r2SCAN+rVV10 run on F30MgSr6Th6 (R-3, no. 148), (21-31)-oriented surface finished: E_surf = 0.8 J/m²
r²SCAN run on AcTcGe3 (Pm-3n) finished: mass per unit volume = 8.70 g/cm^3, formation energy with respect to competing phases = 99 meV per atom
r2SCAN+rVV10 run on CsSb2Sc3Te2 (R-3m, no. 166) finished: mean atomic volume = 30 Å^3/atom
r²SCAN run on Ca3Ga (Pnma, no. 62), N at an interstitial site finished: change in total magnetic moment of the cell on adding one N atom = -2.82 μ_B
r2SCANh run on Ag2Li7O44Ta15 (R3, no. 146) finished: formation energy = -2.7 eV per atom
r2SCAN+rVV10 run on BeCdSe2 (I-42d, no. 122), (102)-oriented surface finished: E_surf = 0.6 J/m²
r²SCAN run on NaPb (P4/mmm, no. 123) finished: bulk elastic modulus = 28 GPa
r²SCAN run on Sr2RuMoO8 (I-4) finished: magnetic moment per atom = 0.0 μB/atom
r²SCAN run on AsEuLi (Pnma, no. 62) finished: formation energy = -1.2 eV per atom
r²SCAN run on Sr3P2 (Ia-3) finished: mass per unit volume = 2.99 g/cm^3, formation energy with respect to competing phases = -25 meV per atom, crystal binding energy relative to isolated atoms = 3.69 eV per atom [measured: Sr3P2 (phase not stated): density = 2.68 g/cm³]
r²SCAN run on Ca9Mg4Sb9 (Pbam) finished: mean atomic volume = 30 Å^3/atom
r²SCAN run on AgSc3S4Cl2 (P1) finished: magnetic moment per atom = 0.0 μB/atom
r²SCAN run on HfRu3 (Cmcm, no. 63) finished: magnetic moment per atom = 0.0 μB/atom
r²SCAN run on Zr3GeN (Cmcm), interstitial He finished: binding energy Eb of one inserted He atom = -2.84 eV, ΔV on adding one He atom = 5.1 Å^3, change in total magnetic moment of the cell on adding one He atom = 0.00 μ_B
HSE run on TaSbO4 (P21/c) finished: mean atomic volume = 14 Å^3/atom [measured: TaSbO4 (Pnna): volume = 13.37 Å³/atom (diffraction)]
r²SCAN run on As2OSr4 (I4/mmm, no. 139), (101)-oriented surface finished: E_surf = 0.7 J/m²
r2SCAN+U run on BaCuO2 (P42/mmc) finished: average linear thermal expansivity at T = 300 K from a full QHA calculation with r2SCAN+U = 12.3 10⁻⁶/K, degree of cancellation of the positive thermal expansivity contribution by negative-γ phonon modes at T = 300 K (Hubbard-corrected r2SCAN) = 0.00 %, r2SCAN+U minimum linear CTE over all directions at 300 K = 11.1 10⁻⁶/K, highest linear CTE in any direction (r2SCAN+U, 300 K) = 11.9 10⁻⁶/K
r²SCAN run on WOs3 (Pmmn) finished: formation energy = 0.0 eV per atom
r²SCAN run on Al2MnRu (Fm-3m, no. 225) (remark: the magnetic order is undecided) finished: maximum on-site magnetic moment = 3.39 μ_B, saturation magnetization = 0.72 T, magnitude of the spin polarisation of the Fermi-level density of states = 18 %, E(lowest non-FM order) − E(FM) = 4 meV per magnetic atom
r2SCAN, against HSE06's band edges run on BeCsScSe3 (Cmcm, no. 63), As-for-Se substitution finished: acceptor ionization energy = 0.84 eV, energy separation between the deepest defect level and the nearest band edge = 0.84 eV, defect PL peak position = 1.16 eV, classical capture barrier = 0.60 eV
r²SCAN run on orthorhombic CaMoO3, (210)-oriented surface (remark: perhaps lowered by a distortion) finished: E_surf = 1.4 J/m²
r²SCAN run on TaW3Si8 (P4/mmm) finished: shear elastic modulus = 181 GPa, Young modulus = 427 GPa
HSE06+D3 run on Cs2MgGeTe2Se2 (C2/c) finished: calculated energy band gap = 2.3 eV
r2SCAN+rVV10 run on BiF6In (R-3, no. 148) finished: formation energy = -2.7 eV per atom
r²SCAN run on Al2B8InSbTi7 (P3m1, no. 156) finished: mean atomic volume = 13 Å^3/atom
r²SCAN run on AlFe2 (P-3m1, no. 164) finished: maximum on-site magnetic moment = 2.70 μ_B, saturation magnetization = 1.51 T, magnitude of the spin polarisation of the Fermi-level density of states = 60 %, E(lowest non-FM order) − E(FM) = 39.4 meV per magnetic atom
r²SCAN run on CdZnIn4Se4S4 (F-43m) finished: mass per unit volume = 5.33 g/cm^3, formation energy with respect to competing phases = 18 meV per atom, crystal binding energy relative to isolated atoms = 3.20 eV per atom
HSE run on Al4Ge3O12 (C2/m, no. 12) finished: formation energy = -2.5 eV per atom
r²SCAN run on AlF15Rh2Y2 (R-3c, no. 167) finished: formation energy = -3.2 eV per atom
r2SCANh run on AuO27Zn26 (I4/mmm, no. 139) finished: calculated energy band gap = 1.3 eV
HSE run on N2WZn (R3m, no. 160) finished: calculated energy band gap = 0.4 eV
DD-r2SCANH with spin-orbit coupling run on BaBiKO6W (R3, no. 146) finished: offset of the lowest direct gap above the band gap computed with DD-r²SCANH = 0.02 eV